Computed values

As measured, AgInTe2 (I-42d) has a highest zone-centre phonon of 168 cm⁻¹ (far-infrared reflectivity). According to SevenNet-l3i5 (machine-learned potential), AgInTe2 [R-3m] (remark: without LO-TO splitting) has a highest phonon wavenumber at q = 0 (without LO–TO splitting) of 119 cm^-1. At the PET-MAD-S 1.6 (machine-learned potential) level, Cd2Zn3SeTe4 [Imm2] (remark: without LO-TO splitting) shows a highest phonon wavenumber at q = 0 (without LO–TO splitting) of 200 cm^-1. At the DFT-LDA level, GaAl2 [P-3m1, no. 164] (+2.4% equibiaxial strain in (0001), other strain components zero) (remark: without LO-TO splitting) shows a highest phonon wavenumber at q = 0 (without LO–TO splitting) of 253 cm^-1. Experimentally, unstrained SiC (3-layer polytype, F-43m) has a highest zone-centre phonon of 795 cm⁻¹ (Raman). According to DFT (PBEsol), 4H-SiC [P63mc, no. 186] (-2.4% strain applied along the [0001] axis) (remark: without LO-TO splitting) has a highest phonon wavenumber at q = 0 (without LO–TO splitting) of 939 cm^-1. According to DFT-LDA, ordered Sn0.25Ge0.75 [P-4m2, no. 115] ((100) plane strained biaxially by +1%) (remark: without LO-TO splitting) has a highest phonon wavenumber at q = 0 (without LO–TO splitting) of 260 cm^-1. According to PET-OMAD-S (machine-learned potential), NiAs-type TiS (remark: without LO-TO splitting) has a highest phonon wavenumber at q = 0 (without LO–TO splitting) of 355 cm^-1. According to DFT (r2SCAN), LaSi2TaO8 [I-4m2, no. 119] (pressure: 5 GPa) (remark: without LO-TO splitting) has a highest phonon wavenumber at q = 0 (without LO–TO splitting) of 1083 cm^-1. At the SevenNet-l3i5 (machine-learned potential) level, LiLaRu2O6 [P4/mmm, no. 123] (remark: without LO-TO splitting) shows a highest phonon wavenumber at q = 0 (without LO–TO splitting) of 656 cm^-1. At the PET-OMAD-S (machine-learned potential) level, Hf5Nb3N8 [P2/m, no. 10] (remark: without LO-TO splitting) shows a highest phonon wavenumber at q = 0 (without LO–TO splitting) of 593 cm^-1. In experiments on Ba2ZnMoO6 (Fm-3m) at ambient pressure, the highest zone-centre phonon is 785 cm⁻¹ (powder, Raman). At the DFT (PBEsol) level, Ba2ZnMoO6 [Fm-3m, no. 225] (pressure: 12 GPa) (remark: without LO-TO splitting) shows a highest phonon wavenumber at q = 0 (without LO–TO splitting) of 842 cm^-1. At the DFT (PBEsol) level, Li2SbNbO6 [R-3, no. 148] (+1.5% strain applied along the [0001] axis) (remark: without LO-TO splitting) shows a highest phonon wavenumber at q = 0 (without LO–TO splitting) of 824 cm^-1. At the DFT (PBEsol) level, an isolated sheet of GeTe (biaxial strain ε∥ = +2%) (remark: without LO-TO splitting) shows a highest phonon wavenumber at q = 0 (without LO–TO splitting) of 199 cm^-1. At the DFT (PBEsol) level, YAlN2 [P3m1] (remark: without LO-TO splitting) shows a highest phonon wavenumber at q = 0 (without LO–TO splitting) of 705 cm^-1. At the vdW-DF level, Pt2Si [I4/mmm, no. 139] ((110) plane strained biaxially by +3.6%) (remark: doubtful: the differences between the cells may be largely numerical noise or rounding; without LO-TO splitting) shows a highest phonon wavenumber at q = 0 (without LO–TO splitting) of 268 cm^-1. According to DFT (r2SCAN), hcp Re [P63/mmc, no. 194] (remark: without LO-TO splitting) has a highest phonon wavenumber at q = 0 (without LO–TO splitting) of 114 cm^-1. At the vdW-DF-cx level, CaF2-type PtGa2 (+1.6% equibiaxial strain in (001), other strain components zero) (remark: without LO-TO splitting) shows a highest phonon wavenumber at q = 0 (without LO–TO splitting) of 171 cm^-1. According to DFT (PBEsol), alpha-LiFeO2-type LiInO2 ((001) plane strained biaxially by +2.4%) (remark: without LO-TO splitting) has a highest phonon wavenumber at q = 0 (without LO–TO splitting) of 502 cm^-1. At the optB88-vdW level, an isolated sheet of InOCl (remark: without LO-TO splitting) shows a highest phonon wavenumber at q = 0 (without LO–TO splitting) of 607 cm^-1. According to DFT (PBE), LaYAl2O6 [R32, no. 155] ((0001) plane strained biaxially by -1.5%) (remark: without LO-TO splitting) has a highest phonon wavenumber at q = 0 (without LO–TO splitting) of 758 cm^-1. According to PET-OMat-S+D3(BJ) (machine-learned potential), ordered InSe0.5S0.5 [P63mc, no. 186] (remark: without LO-TO splitting) has a highest phonon wavenumber at q = 0 (without LO–TO splitting) of 269 cm^-1. Experiment gives Sb2Te3 (R-3m) a highest zone-centre phonon of 165 cm⁻¹ (rhombohedral, Raman spectroscopy). At the optB88-vdW level, Sb2Te3 [R-3m, no. 166] (remark: without LO-TO splitting) shows a highest phonon wavenumber at q = 0 (without LO–TO splitting) of 157 cm^-1. According to DFT (PBEsol), CaSeO4 [F-43m, no. 216] (remark: without LO-TO splitting) has a highest phonon wavenumber at q = 0 (without LO–TO splitting) of 890 cm^-1. At the MACE-MPA-0+D3(BJ) (machine-learned potential) level, In2AlSb3 [P3m1, no. 156] (remark: without LO-TO splitting) shows a highest phonon wavenumber at q = 0 (without LO–TO splitting) of 295 cm^-1. According to PET-OMat-S (machine-learned potential), Ta2VMoP4 [Pm, no. 6] (remark: without LO-TO splitting) has a highest phonon wavenumber at q = 0 (without LO–TO splitting) of 418 cm^-1. According to DFT (PBEsol), an isolated sheet of HfS2 (remark: without LO-TO splitting) has a highest phonon wavenumber at q = 0 (without LO–TO splitting) of 330 cm^-1. According to PET-MAD-S 1.6 (machine-learned potential), an isolated sheet of ZnCl2 (remark: without LO-TO splitting) has a highest phonon wavenumber at q = 0 (without LO–TO splitting) of 267 cm^-1. At the MACE-MPA-0 (machine-learned potential) level, Co4Ag5Sn3 [P3m1, no. 156] (remark: without LO-TO splitting) shows a highest phonon wavenumber at q = 0 (without LO–TO splitting) of 198 cm^-1. According to PET-OMAD-S (machine-learned potential), ordered InAs0.25Sb0.75 [Amm2, no. 38] (in the Ga4AsSb3 lattice) (remark: without LO-TO splitting) has a highest phonon wavenumber at q = 0 (without LO–TO splitting) of 269 cm^-1. At the DFT (PBEsol) level, Ag2Se [I4/mmm, no. 139] (remark: without LO-TO splitting) shows a highest phonon wavenumber at q = 0 (without LO–TO splitting) of 79 cm^-1. According to DFT (PBE), Cd5ZnS5Se [P3m1] (at 1 GPa) (remark: without LO-TO splitting) has a highest phonon wavenumber at q = 0 (without LO–TO splitting) of 292 cm^-1. At the rev-vdW-DF2 level, an isolated sheet of WS2 (in the WSe2 lattice) (remark: without LO-TO splitting) shows a highest phonon wavenumber at q = 0 (without LO–TO splitting) of 409 cm^-1. At the DFT-LDA level, AgSbBr4 [P3m1, no. 156] (remark: without LO-TO splitting) shows a highest phonon wavenumber at q = 0 (without LO–TO splitting) of 179 cm^-1.